DFT results

rhombohedral K₂Sn₂O₃ (R-3m) / DFT (PBEsol) / a 6.025 Å / lattice parameter c 14.08 Å / theoretical density 4.092 g/cm3 / nearest-neighbor distance averaged over all atoms 2.309 Å / average distance d_avg from K to the 6 nearest atoms 2.967 Å; vs expt.: a = 6.001, c = 14.327 Å (single crystal, single-crystal X-ray diffraction), density 3.98 g/cm³ (rhombohedral)
IrCo2Al (Immm) / PW91 / N(E) within ~0.2 eV of EF 1.010 states/eV per atom / mean Fermi speed 2.391 10⁵ m/s / spin polarization P close to the Fermi level -54.15 % / maximum atom-resolved spin moment 1.595 Bohr magnetons
Pt₂Pd₂Al₃Zn (Fmm2) / DFT (PBE) (remark: doubtful: it includes the strain energy of another functional's geometry) / alloy formation enthalpy from the Pmmm parent compounds PtPdZn₂ and PtPdAl₂ -6.280 meV per atom
PtPdGeSi (P21/m) / SevenNet-0 (machine-learned potential) / lowest optical-branch frequency at the BZ center (negative for an imaginary mode) 42.00 cm⁻¹